First-principles data

Q: What does r²SCAN give for C2 Mg1 [P42/mnm] (-0.8% (110) biaxial strain)?
A: The theoretical band gap is 2.84 eV.

Q: What does HSE give for Pb2 Se1 Sn4 Te5 [P3m1]?
A: The theoretical band gap is 0.31 eV.

Q: What does vdW-DF2 give for Zn3Y6Al2In [Immm]?
A: The theoretical band gap is 0.00 eV.

Task: estimate the TM result for Cl3 K2 Na1 [I4/mmm].
Answer: theoretical band gap 5.01 eV

Task: estimate the HSE06+D3(BJ) result for Al1 Te1 [R-3m] (+0.75% (0001) biaxial strain).
Answer: theoretical band gap 1.58 eV

Task: estimate the vdW-DF result for N2 Ti1 Zr3 [Amm2].
Answer: theoretical band gap 0.00 eV

Task: estimate the PBE0 result for Ge2 S1 Sn2 Te3 [R3m] (-1.5% (0001) biaxial strain).
Answer: theoretical band gap 0.86 eV

Task: estimate the N12-SX result for Hf1 O4 Sr2 [Pbam] (-1.5% (001) biaxial strain).
Answer: theoretical band gap 5.23 eV

Task: estimate the revTPSS result for Mg1 Pt2 Sc1 Y1 [I-4m2] (+1% (001) biaxial strain).
Answer: theoretical band gap 0.00 eV

Task: estimate the GAM result for ZnZr3 [Cmcm] (on the lattice of MgZr3).
Answer: theoretical band gap 0.00 eV

Task: estimate the OFR2 result for Bi2 S3 Sb2 Te3 [R-3m] (shear strain of +2.25% between the [1-100] and [0001] directions).
Answer: theoretical band gap 0.00 eV

Task: estimate the LMBJ result for As1 B3 N2 [I-4m2] (uniaxial strain ∥ [110]: +1.5%).
Answer: theoretical band gap 1.59 eV

As measured, unstrained Cu2ZnSiS4 (wurtz-stannite, Pmn21) has a band gap of 2.99 eV (indirect, E perpendicular to c, extrapolated to 0 K).
Task: estimate the DD-RSH-CAM result for orthorhombic Cu2ZnSiS4 (+1.5% (001) biaxial strain).
Answer: theoretical band gap 3.20 eV

As measured, GaP (P63mc) has a band gap of 2.19 eV (nanostructure, film, 10 K, photoluminescence excitation).
Task: estimate the r2SCAN50 result for wurtzite GaP [P63mc].
Answer: theoretical band gap 4.38 eV

Experiment gives unstrained ZnS (2H, P63mc) a band gap of 3.91 eV (2 K, gap at Gamma).
Task: estimate the M06-2X result for hexagonal ZnS (+2% (10-10) biaxial strain).
Answer: theoretical band gap 5.88 eV

Task: estimate the HSE result for SnSi9 [Imm2].
Answer: theoretical band gap 0.71 eV

Task: estimate the MN15 result for Al1 In1 N4 Sc2 [Pm] (+1.5% (010) biaxial strain).
Answer: theoretical band gap 4.45 eV

Q: What does LAK give for HP3-SiS2?
A: The theoretical band gap is 3.77 eV.

Q: What does evGW@r2SCAN give for Ca3Cd2Se4Te [Cm]?
A: The theoretical band gap is 2.48 eV.

Task: estimate the WC result for Ag1 Ga2 Li1 S4 [I-42m].
Answer: theoretical band gap 1.34 eV

Task: estimate the r²SCAN result for N1 Zn1 Zr2 [R3m].
Answer: theoretical band gap 0.00 eV

Task: estimate the HSEsol result for GeSi11 [P-4m2].
Answer: theoretical band gap 1.03 eV

Task: estimate the HSE result for Ba3 N2 O1 Zn1 [P4/mmm].
Answer: theoretical band gap 1.31 eV

Q: What does HSEsol give for Al3 As2 P1 [I-4m2] (under an applied pressure of 3 GPa)?
A: The theoretical band gap is 1.97 eV.